Simulation summary

* ordered Sn₀.₅Ge₀.₅O (space group No. 129), uniaxial [100] strain of +1%: rVV10 volume 16.8 Å³/atom
* ZnRh2O4 (space group Fd-3m): PBEsol calculated smallest direct gap 0.866 eV; vs expt.: band gap 2.2 eV (spinel, approximate value)
* Sr₄AsSe₂I (space group No. 10): HSE06 volume 33.0 Å³/atom
* ordered Ba₂Mg₀.₅Cd₀.₅ (space group No. 123): WC+SOC calculated band gap 0.00 eV
* PtTiSi (space group No. 186): PET-OMat-S (machine-learned potential) shear modulus (Hill average) 60.55 GPa, Young's modulus (Hill average) 161.6 GPa, elastic constant C11 275.6 GPa, elastic constant C12 162.9 GPa, elastic constant C13 113.0 GPa, elastic constant C33 187.3 GPa
* Ba2SrCl6 (space group P-62m): r2SCAN calculated band gap 4.91 eV
* HfZr2CN2 (space group I4mm): r2SCAN+SOC formation energy -1.68 eV/atom
* SnHgCl₆ (space group No. 148): r2SCAN mean electron effective mass 0.44 m_e
* Ga3Al2PAs4 (space group R3m): PBEsol volume 22.2 Å³/atom
* Al₄BNSb₄ (space group No. 160): HSE06 formation energy 0.07 eV/atom
* PdAg₃ (space group No. 221): rev-vdW-DF2 (remark: without LO-TO splitting) highest zone-center phonon frequency 184 cm-1
* ordered Cd₀.₂₅Zn₀.₇₅Se₀.₇₅Te₀.₂₅ (space group No. 156), uniaxial [11-20] strain of +1.5%: Stillinger-Weber (force field) (remark: without LO-TO splitting) highest zone-center phonon frequency 321 cm-1
* Ir2In2B (space group Immm), at 1.5 GPa: LDA density of states within about 0.2 eV of the Fermi level 0.313 states/eV per atom
* AlCuY₂ (space group No. 225): PET-OMat-S (machine-learned potential) volume 22.7 Å³/atom
* BiIn₂SbS₆ (space group No. 31): HSE06 volume 24.9 Å³/atom
* PdIn2 (space group I4/mcm), +0.8% biaxial strain in the (100) plane: vdW-DF-cx density of states within about 0.2 eV of the Fermi level 0.381 states/eV per atom
* HgZn3S3Se (space group R3m): PBEsol elastic constant C13 45.81 GPa, elastic constant C33 128.8 GPa, elastic constant C44 23.32 GPa, Poisson's ratio (Hill average) 0.330, longitudinal speed of sound in a polycrystal 4.340 km/s, transverse speed of sound in a polycrystal 2.185 km/s
* InAlBaSe₂Te₂ (space group No. 40): vdW-DF3-opt1 hole mass (harmonic mean over directions) 0.726 m_e, energy of mixing from BaAl2Se2Te2 and BaIn2Se2Te2 in the Cccm structure 4.204 meV/atom
* Ba₃B₂Ti₃O₁₂ (space group No. 189): PBEsol (remark: without LO-TO splitting) highest zone-center phonon frequency 1320 cm-1
* GaIr (space group No. 194): r2SCAN density of states within about 0.2 eV of the Fermi level 0.208 states/eV per atom, mean Fermi velocity 5.690 10⁵ m/s
* ordered Ga₀.₇₅Al₀.₂₅As (space group No. 160), in the Ga₃AlP₄ lattice: HSE06 calculated smallest direct gap 2.315 eV; vs expt.: Ga0.75Al0.25As (alloy, F-43m): band gap 1.81 eV (film, 300 K, direct, reflectivity)
* ordered AlP₀.₂₅As₀.₅Sb₀.₂₅ (space group No. 111), uniaxial [110] strain of +1.2%: GAM volume 24.8 Å³/atom
* BiScS₃ (space group No. 161), uniaxial [1-100] strain of -1.6%: r2SCANh calculated band gap 2.42 eV
* SnSi₂ (space group No. 119), biaxial ε∥ = -2%, (001) plane: PBEsol volume 23.8 Å³/atom
* Zn₂SnCdTe₄ (space group No. 82): PBEsol static dielectric constant 15.6
* Sc₂HgSe₂Te₂ (space group No. 5), biaxial ε∥ = -1.5%, (001) plane: r2SCAN volume 33.2 Å³/atom
* Y3Sc5O4 (space group C2): HSE06 formation energy -1.97 eV/atom
* Na₂PH (space group No. 107): r2SCAN calculated smallest direct gap 1.943 eV
* SnSeS (space group P2/m): r2SCAN+SOC (remark: doubtful: it includes the strain energy of another functional's geometry) formation energy -0.46 eV/atom
* AuHgRbS₂ (space group No. 67): HSE06 calculated smallest direct gap 2.810 eV
* AgAs3O6 (space group P2/m): HSE06 calculated band gap 0.00 eV
* NbSrNO₂ (space group No. 46): evGW@r2SCAN calculated band gap 3.34 eV; vs expt.: NbSrNO2 (alloy, I4/mcm): band gap 1.9 eV (optical absorption edge)